Computed values

tetragonal HfNi$_2$Si$_2$ (space group I4/mmm) (+1% uniaxial strain along [001]) was studied in r²SCAN, where its phonon-induced electrical resistivity parallel to the basal plane at 300 K equals 15.65 micro-ohm cm, its c-axis electron-phonon resistivity at 300 K equals 8.303 micro-ohm cm, its λ$_e$-ph equals 0.295 and its electron mean free path at 300 K equals 8.889 nm.
hexagonal PdB$_3$ (space group P-6m2) was studied in r²SCAN, where its phonon-induced electrical resistivity parallel to the basal plane at 300 K equals 38.58 micro-ohm cm, its c-axis electron-phonon resistivity at 300 K equals 9.327 micro-ohm cm, its λ$_e$-ph equals 0.801 and its electron mean free path at 300 K equals 5.182 nm.
tetragonal NbW$_4$ (space group I4/mmm) was studied in r²SCAN, where its phonon-induced electrical resistivity parallel to the basal plane at 300 K equals 4.324 micro-ohm cm, its c-axis electron-phonon resistivity at 300 K equals 5.305 micro-ohm cm, its λ$_e$-ph equals 0.149 and its electron mean free path at 300 K equals 29.59 nm.
AlCu (space group I41/amd) was studied in GGA-PBEsol, where its phonon-induced electrical resistivity parallel to the basal plane at 300 K equals 6.239 micro-ohm cm, its c-axis electron-phonon resistivity at 300 K equals 7.958 micro-ohm cm, its λ$_e$-ph equals 0.354 and its electron mean free path at 300 K equals 12.28 nm. When AlCu (C2/m) is measured, the resistivity is 8.7 μΩ cm (295 K) and the resistivity is 11.4 μΩ cm.
Within GGA-PBEsol, TiN (space group R3m) (remark: doubtful) is found to have a phonon-induced electrical resistivity parallel to the basal plane at 300 K of 31.24 micro-ohm cm, a c-axis electron-phonon resistivity at 300 K of 55.90 micro-ohm cm, a λ$_e$-ph of 0.175 and an electron mean free path at 300 K of 10.67 nm. When TiN (face-centred cubic, Fm-3m) is measured, the resistivity is 21.7 μΩ cm and the resistivity is 25 μΩ cm (298 K).
hexagonal ordered Ta$_{0.5}$Nb$_{0.5}$N (space group P-6) (on the lattice of TaWN2) was studied in r²SCAN, where its phonon-induced electrical resistivity parallel to the basal plane at 300 K equals 15.09 micro-ohm cm, its c-axis electron-phonon resistivity at 300 K equals 13.86 micro-ohm cm, its λ$_e$-ph equals 0.120 and its electron mean free path at 300 K equals 30.35 nm.
tetragonal platinum monoboride (space group I4$_1$/amd) (on the lattice of NiB) was studied in r²SCAN, where its phonon-induced electrical resistivity parallel to the basal plane at 300 K equals 12.08 micro-ohm cm, its c-axis electron-phonon resistivity at 300 K equals 29.03 micro-ohm cm, its λ$_e$-ph equals 0.517 and its electron mean free path at 300 K equals 7.672 nm.
Within GGA-PBEsol, rhombohedral AgCuAl$_4$ (space group R-3m) (on the lattice of RuCuAl4) is found to have a phonon-induced electrical resistivity parallel to the basal plane at 300 K of 5.180 micro-ohm cm, a c-axis electron-phonon resistivity at 300 K of 5.638 micro-ohm cm, a λ$_e$-ph of 0.292 and an electron mean free path at 300 K of 19.49 nm.